Simulation summary

crystal & space group & case & functional & remark & result & measured \\
\hline
Nb$_2$TiSi$_2$ & #127 & - & HSE06 hybrid DFT & doubtful: it includes the strain energy of another functional's geometry & formation energy per atom -0.89 eV/atom & - \\
Al$_6$RhNiW$_4$ & #164 & - & DFT (PBEsol) & - & DOS within ~0.4 eV of E$_F$ 0.379 states/eV per atom & - \\
ordered PbS₀.₂₅Se₀.₂₅Te₀.₅ & Pmm2 & - & GFN1-xTB (tight binding) & - & volume per atom 27.3 Å3/atom & - \\
ordered Hf$_{0.5}$Ti$_{0.5}$Br$_3$ & #162 & +1.5% equibiaxial strain in (11$\bar{2}$0) & r2SCAN+D3(BJ) & doubtful: the run may have ended in a false, metastable or unconverged electronic or spin state & DOS within ~0.2 eV of E$_F$ 0.654 states/eV per atom; spin polarization ratio near the Fermi energy 83.85 %; largest on-site spin moment 0.672 μ_B; strain energy 2.061 meV per atom; average of the two in-plane principal stresses (tension taken as positive) 0.699 GPa & - \\
In2S2Se & I41md & - & DFT-LDA & doubtful: it includes the strain energy of another functional's geometry & formation energy per atom -0.56 eV/atom & - \\
rock-salt CoO & Fm-3m & - & PET-OMat-S (machine-learned potential) & not the ground state & volume per atom 9.9 Å3/atom & volume = 9.68 Å³/atom (diffraction) \\
U2NBiS2 & P-4m2 & - & DFT (PBEsol) & - & net magnetization 0.81 Bohr magnetons per atom & - \\
Fe5Ge & P-3m1 & spins ferromagnetic & LDA+SOC & - & net magnetization 1.58 Bohr magnetons per atom & - \\
SrCoZn3 & Pm-3m & at 15 GPa & r2SCAN meta-GGA & - & calculated band gap 0.00 eV & - \\
C15 Ir$_2$U & - & - & DFT (PBEsol) & - & formation energy per atom -0.47 eV/atom & - \\
MgZr3C2 & P63/mmc & - & DFT (PBEsol) & - & DOS within ~0.4 eV of E$_F$ 0.557 states/eV per atom & - \\
WCoNi2Ge2 & P4mm & - & HSE06 hybrid DFT & - & net magnetization 0.49 Bohr magnetons per atom & - \\
Sc$_6$BC & #10 & - & DFT (PBEsol) & - & volume per atom 19.8 Å3/atom & - \\
La2LuNiAl3Ge2 & Amm2 & +3% uniaxial strain along [010], other dimensions held & DFT (PBEsol) & - & DOS within ~0.2 eV of E$_F$ 0.496 states/eV per atom; strain energy 5.154 meV per atom; σ (uniaxial, tension positive) 2.688 GPa & - \\
Ga$_4$NPAs$_2$ & #121 & - & GFN1-xTB (tight binding) & - & volume per atom 20.5 Å3/atom & - \\
Ta$_4$C$_3$P & #166 & - & DFT (PBEsol) & - & lowest optical phonon frequency at Γ (imaginary shown as negative) 76.56 cm^-1 & - \\
ZnPd$_2$Pt$_5$ & #139 & - & WC & - & DOS within ~0.2 eV of E$_F$ 1.005 states/eV per atom & - \\
CuPd$_3$Fe & #63 & - & HSE06 hybrid DFT & - & formation energy per atom -0.33 eV/atom & - \\
Ba2Ca2ZnCu & Amm2 & - & DFT-LDA & doubtful: it includes the strain energy of another functional's geometry & formation energy per atom -0.08 eV/atom & - \\
HgCd3S3Te & P3m1 & - & MACE-MPA-0 (machine-learned potential) & - & bulk elastic modulus 42 GPa & - \\
AlW$_2$TiC$_2$ & #194 & +3% equibiaxial strain in (0001) & r2SCAN meta-GGA & - & volume per atom 12.6 Å3/atom & - \\
NiCoCr$_6$Mo$_2$Nb$_2$ & #10 & - & HSE06 hybrid DFT & - & volume per atom 12.8 Å3/atom & - \\
AlCo$_4$Ti$_3$ & #123 & - & MACE-MPA-0 (machine-learned potential) & - & shear modulus (VRH average) 65.66 GPa; VRH Young's modulus 174.7 GPa; stiffness matrix element C11 281.7 GPa; stiffness matrix element C12 97.71 GPa; stiffness matrix element C13 140.9 GPa; stiffness matrix element C33 218.5 GPa & - \\
hexagonal Gd$_2$O$_2$S & #164 & +1.5% equibiaxial strain in (11$\bar{2}$0) & HSE03 & - & net magnetization 2.80 Bohr magnetons per atom & - \\